{"formula": "HfTi3O8", "sg": "P2/m", "case": "-0.5% biaxial strain in the (001) plane", "xc": "GFN1-xTB (tight binding)", "mean electron effective mass [electron masses]": 1.42}
{"formula": "orthorhombic SiSnO4", "sg": "Cmmm, #65", "xc": "r²SCAN+D3(BJ)", "volume [Å³ per atom]": 9.8}
{"formula": "La3TiAl2O9", "sg": "P4/mmm", "xc": "SevenNet-l3i5 (machine-learned potential)", "bulk modulus [GPa]": 194}
{"formula": "orthorhombic PbVGe2O7", "sg": "Ama2, #40", "xc": "r2SCAN meta-GGA", "net magnetic moment [μB per atom]": 0.09}
{"formula": "L10 NiFe", "sg": "P4/mmm, #123", "case": "+0.5% [100] uniaxial strain", "experiment": "unstrained Fe0.5Ni0.5 (alloy, Fm-3m): saturation moment per atom = 1.65 μB (magnetisation)", "xc": "DFT-LDA", "net magnetic moment [μB per atom]": 1.63}
{"formula": "hexagonal Cs2Mn3N2Se", "sg": "P6/mmm, #191", "xc": "DFT (PBE)", "remark": "not the ground state", "density of states within about 0.2 eV of the Fermi level [states/eV per atom]": 0.472, "spin polarisation near the Fermi level [%]": -47.26}
{"formula": "Sc2BiSbSe4Te2", "case": "atomically thin sheet, -1% in-plane biaxial strain", "xc": "WC", "hole mass (harmonic mean over directions) [m_e]": 0.397}
{"formula": "hexagonal NbReS2Se2", "sg": "P-6m2, #187", "xc": "DFT-LDA", "density of states within about 0.2 eV of the Fermi level [states/eV per atom]": 0.705}
{"formula": "NiAs-type NiTe", "sg": "P63/mmc", "case": "+1% biaxial strain in the (0001) plane", "xc": "r2SCAN meta-GGA", "lowest optical phonon at the zone centre (negative if imaginary) [cm⁻¹]": 83.12}
{"formula": "hexagonal MoSb", "sg": "P6_3/mmc, #194", "xc": "DFT (PBEsol)", "density [g/cm³]": 8.657, "lattice constant a [Å]": 4.311, "lattice constant c [Å]": 5.189}
{"formula": "BiSb3Se2Te4", "case": "atomically thin sheet, uniaxially strained in-plane by +1.6%, normal to a shortest lattice vector", "xc": "r²SCAN+rVV10", "electron affinity [eV]": 4.38}
{"formula": "rhombohedral Cd2SeTe", "sg": "R-3m, #166", "xc": "DFT (PBEsol)", "volume [Å³ per atom]": 24.6}
{"formula": "zinc-blende CdTe", "sg": "F-43m", "experiment": "shear modulus = 14.2 GPa, Young's modulus = 38.4 GPa, Poisson's ratio = 0.4, longitudinal speed of sound = 3.4 km/s (zincblende, 300 K)", "xc": "DFT-LDA", "shear modulus (Hill average) [GPa]": 13.82, "Young's modulus (Hill average) [GPa]": 37.69, "energy relative to the wurtzite structure [meV/atom]": -3.24, "Poisson's ratio (Hill average)": 0.364, "longitudinal speed of sound in a polycrystal [km/s]": 3.279}
{"formula": "hexagonal Zn2Al2O5", "sg": "P6_3/mmc, #194", "case": "under 4 GPa pressure", "xc": "DFT (PBEsol)", "mean electron effective mass [electron masses]": 0.31}
{"formula": "trigonal ZrSi4C5", "sg": "P3m1, #156", "xc": "GFN1-xTB (tight binding)", "computed band gap [eV]": 0.89}
{"formula": "monoclinic Sc2TiSiO7", "sg": "Cm, #8", "case": "-0.5% [100] uniaxial strain", "xc": "DFT (PBEsol)", "longest distance from Si to its first shell of neighbours [Å]": 1.668, "mean transverse strain [%]": 0.191}
{"formula": "TiNbCN", "sg": "P4/mmm", "xc": "DFT (PBEsol)", "lattice constant a [Å]": 3.067, "lattice constant c [Å]": 4.336, "density [g/cm³]": 6.792, "mean distance to the nearest neighbour [Å]": 2.168}
{"formula": "VPt2Se6", "case": "atomically thin sheet", "xc": "r2SCAN meta-GGA", "work function [eV]": 5.61}
{"formula": "monoclinic Hf3Si3N8", "sg": "C2, #5", "xc": "MACE-MPA-0 (machine-learned potential)", "formation energy [eV per atom]": -1.23}
{"formula": "monoclinic Al6N5P", "sg": "Cm, #8", "xc": "DFT (PBEsol)", "remark": "doubtful", "hole mass (harmonic mean over directions) [m_e]": 0.391}
{"formula": "Ga3As2Sb", "sg": "I-4m2", "xc": "r2SCAN meta-GGA", "elastic Debye temperature [K]": 312.0}
{"formula": "orthorhombic In3Sn", "sg": "Cmmm, #65", "case": "+1.5% biaxial strain in (010), no Poisson relaxation", "xc": "DFT (PBE)", "lowest optical phonon at the zone centre (negative if imaginary) [cm⁻¹]": 12.19}
{"formula": "tetragonal MgZn2Te3", "sg": "P-4m2, #115", "case": "sheared by +4.5% between the [100] and [001] axes", "xc": "HSE06@PBE", "computed smallest direct gap [eV]": 2.267}
{"formula": "NiAs-type IrSn", "sg": "P6_3/mmc, #194", "case": "+4.5% [1-100] uniaxial strain", "xc": "DFT (PBE)", "density of states within about 0.2 eV of the Fermi level [states/eV per atom]": 0.447, "mean Fermi velocity [10⁵ m/s]": 6.832, "energy relative to the unstrained cell [meV/atom]": 12.24, "uniaxial stress, positive in tension [GPa]": 4.316}
{"formula": "1T-HfSe2", "case": "+3% biaxial strain in (0001), no Poisson relaxation", "experiment": "unstrained HfSe2 (1T, P-3m1): smallest direct gap = 2.02 eV (reflectivity)", "xc": "HSEsol", "computed smallest direct gap [eV]": 1.961}
{"formula": "tetragonal RuNiGaAl", "sg": "P4mm, #99", "case": "under biaxial strain of -3% in the (001) plane", "xc": "r2SCAN meta-GGA", "density of states within about 0.2 eV of the Fermi level [states/eV per atom]": 0.341, "mean Fermi velocity [10⁵ m/s]": 5.497}
{"formula": "tetragonal Hf4AlGa", "sg": "P4/mcc, #124", "xc": "DFT (PBE)", "density of states within about 0.4 eV of the Fermi level [states/eV per atom]": 0.967, "energy relative to the I422 order [meV/atom]": 1.464}
{"formula": "rhombohedral Sn5SeTe4", "sg": "R-3m, #166", "xc": "DFT (PBEsol)", "volume [Å³ per atom]": 30.1}
{"formula": "monoclinic MgCd2SeTe2", "sg": "Cm, #8", "case": "+1.5% [010] uniaxial strain", "xc": "DFT (PBEsol)", "remark": "doubtful", "static dielectric constant": 10.3}
{"formula": "hexagonal NbWS4", "sg": "P-6m2, #187", "xc": "rVV10", "lattice constant a [Å]": 3.292, "lattice constant c [Å]": 12.34, "density [g/cm³]": 5.808, "mean distance to the nearest neighbour [Å]": 2.471}
{"formula": "rhombohedral LaLuAl2O6", "sg": "R32, #155", "case": "under biaxial strain of -1.2% in the (0001) plane", "xc": "DFT (PBEsol)", "computed band gap [eV]": 4.74}
{"formula": "trigonal ZrTe2", "sg": "P-3m1, #164", "experiment": "formation enthalpy = -294.1 kJ/mol, or -1.016 eV/atom (powder, 298.15 K, fluorine combustion calorimetry)", "xc": "PBE+D3(BJ)", "formation energy [eV per atom]": -0.89}